Calculated properties

We ran PET-MAD-S 1.6 (machine-learned potential) on NbW2Al (P4/mmm) and found that its bulk elastic modulus is 220 GPa.
We ran MACE-MPA-0 (machine-learned potential) on NaLiTiCrSe4 (P2/m) (1 + 1 superlattice) and found that its bulk elastic modulus is 47 GPa.
When Hf2Ti2Te3Se3 (Pm) (1/1 superlattice) is calculated with SevenNet-l3i5 (machine-learned potential), the bulk elastic modulus is 40 GPa.
We ran PET-OMat-S (machine-learned potential) on AgAuZnGeTe4 (I-4) (1/1 superlattice) and found that its bulk elastic modulus is 43 GPa.
We ran PET-MAD-S 1.6 (machine-learned potential) on Au2In2Sb (P-3m1) and found that its bulk elastic modulus is 67 GPa.
We ran r²SCAN on Rb2SrCaAs2 (P-4m2) and found that its bulk elastic modulus is 21 GPa.
We ran MACE-MPA-0 (machine-learned potential) on HfZrTeSe (Pm) (1 + 1 superlattice) and found that its bulk elastic modulus is 96 GPa.
When w-AlN is calculated with HSE, the bulk elastic modulus is 214 GPa. In experiments on it, the bulk modulus is 200 GPa.
When Hg2SnGeAs2P2 (C2) (1/1 superlattice) is calculated with MACE-MPA-0 (machine-learned potential), the bulk elastic modulus is 55 GPa.
When AgGaSe2 (P-4m2) is calculated with SevenNet-0+D3(BJ) (machine-learned potential), the bulk elastic modulus is 53 GPa. Experimentally, AgGaSe2 (chalcopyrite, I-42d) has a bulk modulus of 54.8 GPa.
When Ag2CuNi (Cmm2) (2/2 superlattice) is calculated with EAM (force field), the bulk elastic modulus is 114 GPa.
When SrAgIn2Sn (I4mm) is calculated with PET-OMat-S (machine-learned potential), the bulk elastic modulus is 40 GPa.
We ran PET-MAD-S 1.6 (machine-learned potential) on Nb2S3 (P21/m) and found that its bulk elastic modulus is 87 GPa.
We ran GGA-PBEsol on AlB2-type LuB2 (P6/mmm) and found that its bulk elastic modulus is 188 GPa.
When Ti2CrWMn2 (P4mm) (1/1 superlattice) is calculated with PET-OMat-S (machine-learned potential), the bulk elastic modulus is 174 GPa.
We ran GGA-PBEsol on YGaSiGe (P4/mmm) (1/1 superlattice) and found that its bulk elastic modulus is 84 GPa.
When MnRu2Sb (P4/mmm) is calculated with PET-OMat-S (machine-learned potential), the bulk elastic modulus is 192 GPa.
When Mn5Fe (Cmmm) is calculated with r²SCAN (remark: doubtful), the bulk elastic modulus is 92 GPa.
We ran MACE-MPA-0 (machine-learned potential) on V6GaIr (F4132) (2/2 superlattice) and found that its bulk elastic modulus is 147 GPa.
We ran MACE-MPA-0 (machine-learned potential) on WMnO4 (Cmcm) (remark: not the ground state) and found that its bulk elastic modulus is 35 GPa. Experimentally, WMnO4 (P2/c) has a bulk modulus of 131 GPa (single crystal, high-pressure single-crystal diffraction of Macavei and Schulz).
When Ta2Nb5V5 (P2/m) (1 + 1 superlattice) is calculated with PET-OMat-S (machine-learned potential), the bulk elastic modulus is 166 GPa.
When CsRbKCu3AsP (R3m) (1 + 1 superlattice) is calculated with MACE-MPA-0 (machine-learned potential), the bulk elastic modulus is 12 GPa.
We ran PET-OMAD-S (machine-learned potential) on PdAg2Au2 (Pmmn) (2/2 superlattice) and found that its bulk elastic modulus is 147 GPa.
We ran MACE-MPA-0 (machine-learned potential) on Ni2AgPb (I4/mmm) and found that its bulk elastic modulus is 105 GPa.